PbSiAs2 (space group R3m) | revPBE+D3(BJ) | elastic constant C44 -14.44 GPa
orthorhombic TaAg (space group Cmmm) | PBE | density of states within about 0.2 eV of the Fermi level 0.686 states/eV per atom | mean Fermi velocity 5.595 10⁵ m/s
Al3As2Bi (space group P3m1) | LDA | calculated band gap 0.00 eV
orthorhombic Li2PtP2O7 (space group Imma) | PET-OMat-S (machine-learned potential) | volume 13.0 Å³/atom
tetragonal Pb2ZrTiO6 (space group I4/m), +2% biaxial strain in the (110) plane, other dimensions held | PBEsol | mean distance to the nearest neighbour 2.129 Å | shortest distance from O to its first shell of neighbours 1.957 Å | longest distance from O to its first shell of neighbours 2.127 Å
trigonal MgZnSe2 (space group P3m1) | PBEsol | volume 24.3 Å³/atom
Al3P2As (space group Imm2), +1% uniaxial strain along [001] | PBEsol | static dielectric constant 10.9
MoW2N3 (space group P-62c), +2% biaxial strain in the (11-20) plane | TPSS (remark: doubtful) | energy relative to the unstrained cell 14.48 meV/atom
orthorhombic Lu3V2MnGe6 (space group Cmmm) | PBE | lattice constant a 5.448 Å | lattice constant b 18.70 Å | lattice constant c 8.282 Å
rhombohedral ScInO3 (space group R3c), +1% biaxial strain in the (10-10) plane, other dimensions held | RPBE | energy relative to the unstrained cell 2.588 meV/atom | mean in-plane stress, positive in tension 3.100 GPa
orthorhombic Hf3ZrS8 (space group Amm2) | PBEsol | volume 19.7 Å³/atom
monoclinic TaW5N6 (space group Cm) | PET-OMat-S (machine-learned potential) | lowest optical phonon at the zone centre (negative if imaginary) 81.12 cm⁻¹
hexagonal ScCrInC (space group P-6m2) | PBE | calculated band gap 0.00 eV
hollandite-type KCr4O8 | PBE+U | formation energy -2.15 eV/atom
orthorhombic Sr3PrMn4O12 (space group Amm2) | PBE+U | formation energy -2.61 eV/atom
cubic NbN (space group Fm-3m) | PBEsol | elastic constant C44 91.13 GPa | Poisson's ratio (Hill average) 0.306 | longitudinal speed of sound in a polycrystal 7.944 km/s | transverse speed of sound in a polycrystal 4.198 km/s | elastic Debye temperature 638.2 K [observed: C44 117 GPa (295 K, neutron scattering), Poisson's ratio 0.26 (sound velocity), Debye temperature 363 K (calorimetric, heat capacity); NbN (hexagonal epsilon-NbN, P63/mmc): longitudinal speed of sound 8.77 km/s (ceramic, 300 K, ultrasonic interferometry), transverse speed of sound 4.91 km/s (ceramic, 300 K, ultrasonic interferometry)]
NaTaO2S (space group P4/mmm) | PBE | volume 15.6 Å³/atom
trigonal InGa3As2Sb2 (space group P3m1) | PW91 | volume 28.4 Å³/atom
rhombohedral Li2TaNbO6 (space group R3) | HSE06@PBE | calculated smallest direct gap 5.588 eV
Ge2V2Te5 (space group P-3m1), P-3m1 order with 29% unlike pairs | vdW-DF-C09 | largest spin moment on one atom 2.364 μB
tetragonal Ca2HfZrO6 (space group P4/mmm) | MACE-MPA-0 (machine-learned potential) (remark: without LO-TO splitting) | highest zone-center phonon 828 cm-1
trigonal GaAlAsSb (space group P3m1), +0.5% uniaxial strain along [1-100] | PBE | volume 26.8 Å³/atom
tetragonal PbFeCO2 (space group P4/mmm) | SevenNet-0 (machine-learned potential) | shear modulus (Hill average) 35.14 GPa | Young's modulus (Hill average) 93.52 GPa | elastic constant C11 131.4 GPa | elastic constant C12 88.37 GPa | elastic constant C13 67.03 GPa | elastic constant C33 125.2 GPa
monoclinic AuGaBr4 (space group C2/m) | PET-OMat-S+D3(BJ) (machine-learned potential) | shear modulus (Hill average) 7.34 GPa | Young's modulus (Hill average) 18.82 GPa | Poisson's ratio (Hill average) 0.282
tetragonal Eu2MgSi2O7 (space group P-421m) | PBE+U | largest spin moment on one atom 6.740 μB
Bi2Sb2S3Te3 (space group R3m), +1% biaxial strain in the (001) plane | PBE+D3(BJ) | electron effective mass 0.25 m_e
orthorhombic ZrNbO4 (space group Pmmn) | r2SCAN | formation energy -3.18 eV/atom
trigonal Ga6N5P (space group P3m1), +2% biaxial strain in the (0001) plane | GFN1-xTB (tight binding) | volume 15.1 Å³/atom
monoclinic HfMoV2O8 (space group P2) | HSE03 | largest spin moment on one atom 1.452 μB
orthorhombic PdAuBi4Sb4 (space group C222) | MACE-MPA-0 (machine-learned potential) | lowest optical phonon at the zone centre (negative if imaginary) 15.98 cm⁻¹
PbFCl-type CaFCl, +3.6% biaxial strain in the (100) plane | PBE | volume 18.6 Å³/atom [observed: unstrained CaFCl (P4/nmm): volume 17.23 Å³/atom (diffraction)]
AgLaO2 (space group R-3m) | PBEsol | calculated smallest direct gap 2.971 eV